DFT results

Hf5Zr5Pt6 (Amm2); PET-MAD-S 1.6 (machine-learned potential); lowest ω$_{opt}$(Γ) (< 0 if imaginary) -31.85 cm-1
anatase (TiO$_{2}$), (001) biaxial strain, ε = -2%; DFT (PBE); V/N 11.6 A^3/atom; vs observed: unstrained TiO2 (I41/amd): volume = 12.01 Å³/atom (diffraction)
ZrNbCN (P4/mmm), +3.6% biaxial strain in the (001) plane; PET-OMat-S (machine-learned potential) (remark: without LO-TO splitting); ω$_{max}$(Γ) 596 cm-1
GaTe, freestanding sheet, uniaxial ΔL/L$_{0}$ = +2% along the in-plane direction orthogonal to a shortest lattice vector; hybrid DFT (HSE06); calculated smallest direct gap 2.564 eV
ordered Zr$_{0.25}$Ti$_{0.75}$O$_{2}$ (C2/m, no. 12), 12 GPa; DFT (LDA); V/N 10.1 A^3/atom
Hg$_{4}$SSe$_{2}$Te (P3m1, no. 156); DFT (PBEsol); V/N 29.3 A^3/atom
CuSbTe$_{2}$ (R3m, no. 160); DFT (r2SCAN); V/N 31.7 A^3/atom
GeS, freestanding sheet; DFT (r2SCAN); lowest ω$_{opt}$(Γ) (< 0 if imaginary) 99.45 cm-1
tetragonal Ti$_{3}$Bi$_{4}$O$_{12}$, initial structure: Fmmm; PBE+U; ΔE relative to I4/mmm 0.00 meV atom⁻¹
Cs2BaZrS4 (P-3m1), at 2 GPa; DFT (PBE); V/N 29.4 A^3/atom
Fe3Ge2 (P-6m2); DFT (r2SCAN) (remark: doubtful); V/N 13.8 A^3/atom
hexagonal WO3 (P6/mmm), -3% biaxial strain in the (10-10) plane; DFT (LDA); calculated energy gap 0.57 eV; vs observed: WO3 (hexagonal, P6/mmm): band gap = 2.74 eV (nanostructure, UV-vis diffuse reflectance)
ordered Ga$_{1.5}$Al$_{0.5}$O$_{3}$ (Cm, no. 8), (010) biaxial strain, ε = -2.25%; GFN1-xTB (tight binding); V/N 10.8 A^3/atom
Co$_{2}$RuSi$_{6}$ (P$\bar{3}$m1, no. 164); DFT (PBEsol) (remark: without LO-TO splitting); ω$_{max}$(Γ) 387 cm-1
SnScSbTe$_{4}$, freestanding sheet; DFT (PBEsol); lattice constant a 4.235 Å; mean nearest-neighbour (NN) spacing 2.967 Å; vertical height h between the lowest and highest atoms 10.74 Å
MoWS$_{2}$Se$_{2}$ (Pm, no. 6), -1.5% biaxial (001) strain at constant perpendicular cell length; HSE06@PBE; calculated energy gap 1.20 eV; vs observed: MoWS2Se2 (alloy, P63/mmc): optical gap = 1.74 eV (nanostructure, UV-Vis absorbance)